[r2SCAN meta-GGA] FeMn3Ti4 in #139: volume per atom = 13 Å3/atom
[MACE-MPA-0+D3(BJ) (machine-learned potential)] C4H9NS3 in #19 (remark: doubtful: it relaxed to a cell whose proportions differ from the given one's by over 8%): volume per atom = 12 Å3/atom
[HISS] Ta2W3Co4 in P-3m1: volume per atom = 14 Å3/atom
[PET-OMat-S (machine-learned potential)] MoRu4Ge3 in I4/mmm: volume per atom = 14 Å3/atom
[PET-OMat-S (machine-learned potential)] FeTi2 in #139, (110) in-plane biaxial strain of +0.5%: volume per atom = 14 Å3/atom
[SevenNet-0 (machine-learned potential)] ordered TiP0.25Sb0.625As0.125 in #42 (remark: doubtful: it relaxed to a cell whose proportions differ from the given one's by over 8%): volume per atom = 20 Å3/atom
[HSE06 hybrid DFT] ordered Ga2.5Al0.5BN4 in #156, at 3 GPa: volume per atom = 10 Å3/atom
[PBEsol+D3(BJ)] BaCuPSe4 in #82: volume per atom = 27 Å3/atom
[r2SCAN meta-GGA] Au3Ca2In2Pd in #156: volume per atom = 22 Å3/atom
[GGA-PBEsol] Cd2CuV in #123 (remark: not the ground state): volume per atom = 16 Å3/atom
[optB88-vdW] AlIr2Pt3 in #65: volume per atom = 15 Å3/atom
[BEEF-vdW] Ag8Tl in #139: volume per atom = 20 Å3/atom
[SCAN+rVV10] PdSi (palladium monosilicide) in #216: volume per atom = 19 Å3/atom [lab value: PdSi (Pnma): volume = 14.65 Å³/atom (diffraction)]
[PET-OMAD-S (machine-learned potential)] SrPb3 in R-3m: volume per atom = 31 Å3/atom [lab value: SrPb3 (P4/mmm): volume = 30.84 Å³/atom (diffraction)]
[HSE12s] AuBaGa2 in #63: volume per atom = 25 Å3/atom
[PET-OMAD-S (machine-learned potential)] Ge4SeTe3 in Cm, -3.6% biaxial strain in the (001) plane: volume per atom = 25 Å3/atom
[rev-vdW-DF2] C2F6S2Se6Zn in #148, at 2 GPa: volume per atom = 18 Å3/atom
[GGA-PBEsol] Mg2P4Sr3 in #12, (100) in-plane biaxial strain of -1%: volume per atom = 24 Å3/atom
[HISS] GaHg3Sr4 in #25: volume per atom = 33 Å3/atom
[r2SCAN meta-GGA] W2MoSiC4 in P3m1, P3m1 order with 30% unlike pairs: volume per atom = 12 Å3/atom
[r²SCAN+SOC] merenskyite (palladium ditelluride), (10-10) in-plane biaxial strain of -3%: volume per atom = 24 Å3/atom [lab value: unstrained PdTe2 (P-3m1): volume = 23.90 Å³/atom (113 K, diffraction)]
[vdW-DF3-opt2] LiRuSe3 in R-3: volume per atom = 19 Å3/atom
[r2SCAN meta-GGA] PtSiTa in #62: volume per atom = 15 Å3/atom
[GGA-PBEsol] CoNiSi2 in #4, (010) in-plane biaxial strain of +1.2%: volume per atom = 11 Å3/atom